DFT results

GeO2 in Pnma was studied in SevenNet-l3i5 (machine-learned potential), where its atomic volume equals 10.6 Å³ per atom. Experimentally, GeO2 (P42/mnm) has a volume of 9.23 Å³/atom (diffraction).
Within r²SCANh, Cd2Pb3SnS6 in P3m1 is found to have an atomic volume of 24.0 Å³ per atom.